Computed values

GeO₄Ti (space group P6₃mc) was studied in SevenNet-0+D3(BJ) (machine-learned potential), where its ΔHf equals -2.3 eV atom⁻¹. SnGeO2 (space group Cmc21) was studied in rev-vdW-DF2, where its unit-cell edge length a equals 4.700 angstrom, its cell parameter along the b axis equals 4.900 angstrom, its c lattice constant equals 11.47 angstrom, its mass per unit volume equals 5.615 g cm⁻³ and its mean nearest-neighbour distance equals 1.985 angstrom. FePd (space group R-3m) was studied in SevenNet-l3i5 (machine-learned potential), where its mean atomic volume equals 14 Å^3/atom. Within PBE+D3(BJ), VPtS4 (space group P2/m) is found to have a unit-cell edge length a of 5.119 angstrom, a cell parameter along the b axis of 3.404 angstrom, a c lattice constant of 5.977 angstrom, a mass per unit volume of 5.967 g cm⁻³, a mean nearest-neighbour distance of 2.372 angstrom and an interaxial angle β in the conventional cell of 90.09 degrees. Ta3V8W (space group R3m) (-1.2% biaxial strain in the (0001) plane) was studied in DFT (PBE), where its mean atomic volume equals 15 Å^3/atom. Within PBE+D3(BJ), Nb₂S₃Se (space group P-3m1) (P-3m1 ordering, 5% unlike pairs) is found to have a mean atomic volume of 19 Å^3/atom. ISbSn₂ (space group P3m1) was studied in DFT (PBEsol), where its ΔHf equals -0.2 eV atom⁻¹. BCuSi (space group P6₃/mmc) was studied in DFT (PBE) (remark: doubtful: it includes the strain energy of another functional's geometry), where its ΔHf equals 0.4 eV atom⁻¹. Within hybrid DFT (HSE06), a nanosheet of Mo₂S₅Se₃W₂ (remark: doubtful) is found to have an ionization potential (IP) of 5.9 eV. Within DFT (PBEsol), GeSnV₂ (space group R3m) is found to have a mean atomic volume of 19 Å^3/atom. Within LDA (VWN), antiperovskite Fe3RhN (space group Pm-3m) (-0.5% biaxial strain in the (001) plane) is found to have a density of states N(E) averaged over approximately EF ± 0.2 eV of 1.138 states/eV per atom, a spin polarisation near the Fermi level of -18.04 % and a largest on-site spin moment of 2.380 μ_B. rhombohedral BaTiO3 (space group R3m) (+2% biaxial strain in the (0001) plane) was studied in hybrid DFT (HSE06), where its calculated minimum vertical band gap equals 4.663 eV. In the lab, unstrained BaTiO3 (tetragonal, P4mm) shows a smallest direct gap of 3.13 eV (single crystal, 298 K, from k^2 extrapolation, optical absorption edge). Within PET-OMat-S (machine-learned potential), Bi₂FeInO₆ (space group R3) is found to have a lowest zone-center optical phonon frequency (negative if imaginary) of 82.64 cm^-1. Within PBE+U, Co₄Eu₇Ge₁₂In (space group P4/m) is found to have a mean atomic volume of 21 Å^3/atom. Mo₂N₄TiZr (space group Pmm2) (constrained to the Cr₂ZrTiN₄ lattice) was studied in DFT (r2SCAN), where its calculated energy gap equals 0.0 eV. ThSbTe (space group P4/nmm) was studied in DFT (PBEsol), where its density of states N(E) averaged over approximately EF ± 0.2 eV equals 0.497 states/eV per atom, its isotropic shear modulus μ (Hill approximation) equals 34.80 GPa, its Hill-averaged Young's modulus equals 90.92 GPa, its elastic modulus C11 equals 112.5 GPa, its elastic modulus C12 equals 75.56 GPa and its elastic modulus C13 equals 51.10 GPa. Within GFN1-xTB (tight binding), SiGe7 (space group P-43m) is found to have a K0 of 70 GPa. Ga₃InO₆ (space group Cm) (ε = -3% along [100], all other strain components zero) was studied in HSE06@PBE, where its calculated minimum vertical band gap equals 3.522 eV. In the lab, In0.5Ga1.5O3 (alloy, monoclinic beta-Ga2O3 type (dominant), C2/m) shows a band gap of 4.55 eV (film). Within HSE06@PBE, NbO₅Ta (space group Pmc2₁) (uniaxial strain ε = -0.75% along [010]) is found to have a calculated minimum vertical band gap of 4.553 eV. Within DFT (PBEsol), PtTl₄ (space group Im-3m) is found to have a ΔHf of 0.1 eV atom⁻¹. Sb₄Se₃Te₃ (space group P-1) was studied in PBE+D3(BJ) (remark: doubtful: it relaxed to a cell whose proportions differ from the given one's by over 8%), where its lowest zone-center optical phonon frequency (negative if imaginary) equals 37.76 cm^-1. AsBiO₆Sr₂ (space group I4/m) ((001) in-plane biaxial strain of -3%) was studied in PET-OMat-S+D3(BJ) (machine-learned potential), where its E_strain equals 19.51 meV/atom and its mean biaxial stress (tension positive) equals -7.849 GPa. MoRuV₂ (space group Fm-3m) (pressure: 3 GPa) was studied in MACE-MPA-0 (machine-learned potential), where its lowest zone-center optical phonon frequency (negative if imaginary) equals 192.0 cm^-1. Within rev-vdW-DF2, TaTe₄W (space group P-6m2) (+1.5% shear, axes [1-100] and [0001]) is found to have a calculated energy gap of 0.0 eV.